Calculated properties

β-Cr₂N (under 8 GPa pressure) was studied in SevenNet-l3i5 (machine-learned potential), where its volume equals 9.5 Å³ per atom. When Cr2N (P-31m) at ambient pressure is measured, the volume is 9.97 Å³/atom (diffraction).